First-principles data

Crystal, Space group, Theory, Minimum direct band gap (evGW0) [eV], experiment
triclinic MgSiH2F8, "P-1, #2", evGW0 from r²SCAN, 14.29, -
rhombohedral Rb2LiAlF6, "R-3m, #166", evGW0 from PBE, 12.75, -
double perovskite Cs2KScCl6, -, evGW0 from r²SCAN, 8.35, -
orthorhombic LiAlC, "Pnma, #62", evGW0 from r²SCAN, 2.04, -
Li4GeO3(O2), Pmn21, evGW0 from r²SCAN, 4.90, -
cubic silver metaantimonate (AgSbO3), "Fd-3m, #227", evGW0 from r²SCAN, 2.84, "band gap 2.3 eV (powder, spectroscopic ellipsometry)"
cubic perovskite caesium tin chloride, -, evGW0 from PBE, 1.82, "band gap 2.83 eV (cubic perovskite, powder, 300 K, UV-visible diffuse reflectance)"
double perovskite barium magnesium tungstate, "Fm-3m, #225", evGW0 from PBE, 4.99, -
zircon-type hafnium(IV) silicate, -, evGW0 from r²SCAN, 8.96, -
tetragonal Li7AsSe2, "I4/mmm, #139", evGW0 from PBE, 3.45, -
Ba2MgB6O12, R-3, evGW0 from r²SCAN, 9.28, -
tetragonal anhydrous calcium sulfate (CaSO4), "I4_1/amd, #141", evGW0 from r²SCAN, 10.22, -